{"formula": "Zn2SSe", "sg": "F-43m", "xc": "PET-MAD-S 1.6 (machine-learned potential)", "volume [Å3/atom]": 21.1}
{"formula": "ScCuOTe", "sg": "Pmm2, orthorhombic", "case": "ε_biax = +2% in the (001) plane", "xc": "DFT (PBEsol)", "lattice parameter a [Å]": 3.935, "b [Å]": 4.151, "unit-cell parameter c [Å]": 4.424, "mass density [g/cm3]": 5.793, "average distance from each atom to its closest neighbor [Å]": 2.209, "shortest Te nearest-neighbour distance [Å]": 2.552}
{"formula": "Li2GaAlO4", "sg": "C2/m, monoclinic", "case": "ε_biax = -1.5% in the (010) plane", "xc": "DFT (PBE)", "remark": "doubtful", "harmonic mean of the directional hole effective masses [m_0]": 1.676}
{"formula": "YNi2Si2", "sg": "I4/mmm, tetragonal", "xc": "DFT (r2SCAN)", "volume [Å3/atom]": 14.8, "observed": "volume = 14.97 Å³/atom (diffraction)"}
{"formula": "MgGeO3", "sg": "C2/c, monoclinic", "xc": "optB88-vdW", "harmonic mean of the directional hole effective masses [m_0]": 3.889}
{"formula": "PdGe", "sg": "Pmma, orthorhombic", "xc": "PET-OMat-S (machine-learned potential)", "remark": "doubtful: it relaxed to a cell whose proportions differ from the given one's by over 8%", "formation energy per atom [eV/atom]": -0.17}
{"formula": "tetragonal CsAuCl3 perovskite", "xc": "DFT (r2SCAN)", "volume [Å3/atom]": 30.6, "observed": "volume = 30.49 Å³/atom (diffraction)"}
{"formula": "MgMnO3", "sg": "I4/mcm", "xc": "RPBE", "remark": "doubtful", "harmonic mean of the directional hole effective masses [m_0]": 2.444}
{"formula": "RbCdScN2", "sg": "P-4m2", "case": "on the lattice of RbMgScN2", "xc": "B3LYP", "calculated E_gap [eV]": 1.82}
{"formula": "monoclinic Nb6C5", "sg": "C2/m, monoclinic", "xc": "DFT (r2SCAN)", "average DOS within approximately ±0.4 eV of the Fermi level [states/eV per atom]": 0.324}
{"formula": "A15 V3Sb", "xc": "DFT (r2SCAN)", "formation energy per atom [eV/atom]": -0.27}
{"formula": "SbNbAs2Cl2", "sg": "P3m1, trigonal", "xc": "PBE+D3(BJ)", "formation energy per atom [eV/atom]": -0.30}
{"formula": "ZrReS2Te2", "sg": "P-6m2, hexagonal", "xc": "rev-vdW-DF2", "mass density [g/cm3]": 7.289, "average distance from each atom to its closest neighbor [Å]": 2.682, "lattice parameter a [Å]": 3.393, "unit-cell parameter c [Å]": 13.64, "⟨d⟩ from the Zr site to its 6 NNs [Å]": 2.941}
{"formula": "β-Ge3N4", "case": "-2.25% strain along the [1-100] axis, no transverse cell relaxation", "xc": "DFT (PBEsol)", "remark": "doubtful", "elastic strain energy [meV/atom]": 6.039}
{"formula": "PbSe", "case": "freestanding sheet", "xc": "DFT (PBE)", "mean 2D Young's modulus [N/m]": 47.59}
{"formula": "Ca2WN2", "sg": "C2/m, monoclinic", "case": "+3% (100) biaxial strain, out-of-plane dimension fixed", "xc": "DFT (PBE)", "average DOS within approximately ±0.2 eV of the Fermi level [states/eV per atom]": 0.426, "elastic strain energy [meV/atom]": 15.76, "mean in-plane stress (negative in compression) [GPa]": 4.812}
{"formula": "MoSeTe", "sg": "R3m", "case": "+2.4% biaxial strain in the (0001) plane", "xc": "HSE06@PBE", "calculated E_gap [eV]": 0.86}
{"formula": "NbMoCr2Al2C2", "sg": "P3m1, trigonal", "xc": "SevenNet-l3i5 (machine-learned potential)", "formation energy per atom [eV/atom]": -0.27}
{"formula": "Mn2HgSn", "sg": "Pmmm, orthorhombic", "case": "ε_biax = +3% in the (100) plane", "xc": "DFT (PBE)", "net magnetic moment μ [μB/atom]": 0.00}
{"formula": "TiAl", "sg": "Pnma, orthorhombic", "xc": "DFT (PBEsol)", "volume [Å3/atom]": 15.8}
{"formula": "ScLuF6", "sg": "P2/m, monoclinic", "xc": "DFT (PBEsol)", "mass density [g/cm3]": 5.403, "b [Å]": 3.778, "unit-cell parameter c [Å]": 6.524, "β angle of the conventional unit cell [°]": 90.24, "⟨d⟩ from the Sc site to its 8 NNs [Å]": 2.166}
{"formula": "ZrN", "sg": "P6_3/mmc, hexagonal", "case": "under uniaxial strain of -1% in the [0001] direction", "xc": "DFT (PBEsol)", "min. optical phonon freq. at Γ (imag. as negative) [cm^-1]": 129.0}
{"formula": "Ru3Al", "sg": "Fm-3m, cubic", "case": "at the lattice parameters of Cu3Al", "xc": "MACE-MPA-0 (machine-learned potential)", "min. optical phonon freq. at Γ (imag. as negative) [cm^-1]": 206.1}
{"formula": "HfZrN2", "sg": "Pmmn", "xc": "DFT (PBE)", "volume [Å3/atom]": 11.9}